A (100) slab of Sc2Ni2Sn intermetallic (space group P4/mbm) (7.1 Å film) was studied in PBE, where its work function φ equals 3.5 eV.
The (010) surface of marcasite FeTe2 (space group Pnnm) (15.4 Å film) was studied in PBE (remark: doubtful), where its work function φ equals 4.6 eV.
Within rSCAN, a (0001) slab of MgAl2 intermetallic (space group P-3m1) (21.5 Å film) is found to have a work function φ of 4.1 eV.
Within LDA, the (001) surface of MnP-type PtGe (space group Pnma) (12.2 Å film) is found to have a work function φ of 4.8 eV.
the Nb (110) surface (6.9 Å film) was studied in SCAN, where its work function φ equals 4.7 eV. As measured, the (110) surface of Nb (Im-3m) has a work function of 4.63 eV ((110) face).
A (100) film of TaW (about 8 Å thick, with Nb for the outermost Ta) was studied in AM05, where its work function φ equals 3.8 eV.
Within PBEsol, a (110) slab of indium aluminum nitride (In4AlN5) (space group C2/m) (6.1 Å film) is found to have a work function φ of 4.8 eV.
The (010) surface of HfPtSi (space group Pnma) (3.9 Å film) was studied in r2SCAN (remark: doubtful), where its work function φ equals 4.4 eV.
Within PBEsol, the (001) surface of CaBi2 (space group Cmcm) (9.0 Å film) is found to have a work function φ of 3.6 eV.
The (100) surface of BaFe2PAs (space group I4mm) (5.8 Å film) was studied in r2SCAN (remark: doubtful), where its work function φ equals 3.6 eV.
A sheet of WPBr (space group R3m) (2 layers) was studied in PBE+D3(BJ) (remark: doubtful), where its work function φ equals 5.7 eV.
Within PBEsol, the (100) surface of Sc4InN5 (space group C2/m) (18.4 Å film) is found to have a work function φ of 3.4 eV.